Computed values

Calculations on Cu2Ag6In in Immm with DFT (PBEsol) yield a lowest optical phonon at the zone centre (negative if imaginary) of 78.87 cm⁻¹.
With rev-vdW-DF2, we obtain for Cd4SnS3Te2 in R3m a density of states within about 0.2 eV of the Fermi level of 0.185 states/eV per atom.
Calculations on Ga2AlN2P in Imm2 (+1% biaxial strain in the (010) plane) with DFT (PBEsol) (remark: doubtful: the gap is so narrow that the bands may be crossed or inverted) yield a calculated band gap of 0.09 eV.
Calculations on ZnHg4S2Se3 in Imm2 with DFT (PBEsol) yield a calculated band gap of 0.00 eV.
Calculations on Cd4Sb2S in I4/mmm with WC yield a calculated band gap of 0.00 eV.
With r2SCAN+D3(BJ), we obtain for C2H12Ga2N2 in P21/c (P = 4 GPa) a lowest optical phonon at the zone centre (negative if imaginary) of 48.66 cm⁻¹.
With G0W0+BSE, we obtain for C4H11NO2S in Pmn21 (shear strain of +1.12% between the [100] and [001] directions) a binding energy of the lowest direct exciton of 1.671 eV, an energy of the lowest bright exciton of 8.003 eV and a refractive index at 589 nm with excitons of 1.603.
With hybrid DFT (HSE06), we obtain for Ca3SiO in Imma (uniaxial strain ε = +1% along [010]) a lattice constant a of 6.644 Å, a lattice constant b of 9.507 Å, a lattice constant c of 6.664 Å, a density of 2.593 g/cm³, a mean distance to the nearest neighbour of 2.513 Å and a shortest distance from Si to its first shell of neighbours of 3.098 Å. Measurements on Ca3SiO (Imma) find a = 6.67, b = 9.43, c = 6.67 Å (powder X-ray diffraction, on the paper's own axes).